CdZnTe₂ (space group No. 25), ε_biax = +1% in the (001) plane by PBE => maximum first-shell bond length around tellurium 2.854 angstrom, strain perpendicular to the (001) plane -1.184 %
HgIn₂S₄ (space group No. 111) by PBE => conduction-band effective mass 0.16 m_0
high-temperature clinoenstatite (MgSiO₃), ε_biax = -1% in the (010) plane by HSE06@PBE => theoretical bandgap energy 6.47 eV [measured: unstrained MgSiO3 (enstatite, Pbca): band gap 8.8 eV (300 K, normal-incidence specular reflectance)]
Ag₂InSn (space group No. 156), ε_biax = -0.8% in the (0001) plane by PBEsol => strain perpendicular to the (0001) plane 0.605 %
Co₂Cu₃Al₂ (space group No. 160), ε_biax = -1% in the (0001) plane by EAM (force field) => mean atomic volume 12.7 Å3/atom
Cd₃HgSe₄ (space group No. 6) by HSE06@PBE => theoretical smallest direct gap 1.010 eV
FeSi-type MnSi, ε = +3% along [110], all other strain components zero by PBEsol => density of states within about 0.2 eV of the Fermi energy 0.688 states/eV per atom, spin polarisation near the Fermi level -46.84 %, largest local spin magnetic moment μ_spin 1.078 μB [measured: unstrained MnSi (B20, P213): ordered moment 0.4 μB (for Mn, approximate, low-temperature helical phase)]
Mo₃WSe₈ (space group No. 25), ε_biax = +0.75% in the (010) plane by GFN1-xTB (tight binding) => conduction-band effective mass 1.05 m_0
ZrSSe, isolated sheet by rSCAN (remark: doubtful) => electron affinity 5.14 eV
MoSnSe₄, isolated sheet by PBEsol => mean nearest-neighbour distance 2.555 angstrom, height difference Δz between the highest and lowest atoms 3.131 angstrom, unit-cell parameter a 3.445 angstrom, length of lattice vector b 6.828 angstrom, average Mo-site bond length (6 nearest neighbors) 2.533 angstrom
MgN₂O₆ (space group No. 205), lattice parameters set to MnN₂O₆ values by PBEsol => mean nearest-neighbour distance 1.348 angstrom, average Mg-site bond length (6 nearest neighbors) 2.108 angstrom
TiSiC2 (space group P3m1), -3% uniaxial strain along [0001], other dimensions held by GW (G0W0@PBE) => theoretical smallest direct gap 1.792 eV
Al₂NAs (space group No. 8) by WC => density of states within about 0.4 eV of the Fermi energy 0.046 states/eV per atom
WHfS₄ (space group No. 187) by SCAN (remark: doubtful: it includes the strain energy of another functional's geometry) => formation energy from the elements -1.11 eV per atom
CoIrNi₂CuAl₅ (space group No. 6) by PBEsol => net spin moment 0.02 μ_B/atom
KAgH₂O₂ (space group No. 6) by MACE-MPA-0 (machine-learned potential) => mean atomic volume 15.4 Å3/atom
Ti6C5N (space group P-3m1), on the lattice of Zr6C5N by vdW-DF-cx => density of states within about 0.4 eV of the Fermi energy 0.247 states/eV per atom
TiC (space group No. 225), lattice parameters set to HfC values by PBE (remark: without LO-TO splitting) => maximum zone-center phonon frequency (no LO-TO splitting) 294 1/cm
h-MgO (space group No. 194) by PBE+D3(BJ) (remark: without LO-TO splitting) => maximum zone-center phonon frequency (no LO-TO splitting) 547 1/cm [measured: MgO (rocksalt, Fm-3m): highest zone-centre phonon 396.5 cm⁻¹ (single crystal, 295 K, infrared reflectance)]
SrCd3Se4 (space group Pm-3m) by PBE => formation energy from the elements -0.81 eV per atom
Hf2ZrS6, sheet, -2% biaxial strain in its plane by PBEsol => VBM depth below vacuum 6.14 eV
CoPt₂Cu (space group No. 160) by PET-OMat-S (machine-learned potential) (remark: without LO-TO splitting) => maximum zone-center phonon frequency (no LO-TO splitting) 262 1/cm
K₄ZnP₂ (space group No. 166), +1.5% [0001]/[1-100] shear strain by r2SCAN => conduction-band effective mass 0.30 m_0
YScBN₃ (space group No. 44) by PBEsol (remark: doubtful) => harmonic mean of the directional hole effective masses 1.160 m_0
Li₂GeMoO₆ (space group No. 148), +1.5% [11-20]/[1-100] shear strain by PBEsol => total energy per atom referenced to zero strain 0.799 meV atom⁻¹, τ 1.820 GPa
HgAlW2O8 (space group C2/c) by PET-MAD-S 1.6 (machine-learned potential) => mean atomic volume 11.6 Å3/atom
β1-Cu₃Al by LDA => density of states within about 0.2 eV of the Fermi energy 0.257 states/eV per atom, mean Fermi velocity ⟨v_F⟩ 12.03 10⁵ m/s
W₄Se₇Te (space group No. 8) by LDA => theoretical bandgap energy 0.79 eV
SiC (space group No. 156) by non-SCC DFTB (tight binding) => G_Hill 186.4 GPa, VRH-averaged elastic modulus E 425.3 GPa, energy relative to the P63mc phase 1.12 meV atom⁻¹ [measured: SiC (alpha, P63mc): shear modulus 178 GPa (ceramic, 298 K, sintered, >98 wt% SiC, bulk density 3.14-3.18 g/cm3); SiC (mixed 4H and 6H, P63mc): Young's modulus 440 GPa (ceramic, 1 wt% C added, 0.22 wt% O in powder, mainly 6H)]
PtRh₄Al₅ (space group No. 83) by PBEsol => mass density 9.203 g/cc, mean nearest-neighbour distance 2.585 angstrom, unit-cell parameter a 6.506 angstrom, c 3.162 angstrom, average Pt-site bond length (8 nearest neighbors) 2.629 angstrom
Ga₂PAs (space group No. 8), ε_biax = +1.2% in the (010) plane by PBEsol => mean atomic volume 21.9 Å3/atom
MnFe (space group No. 129), ε_biax = +0.75% in the (001) plane by LDA => theoretical bandgap energy 0.00 eV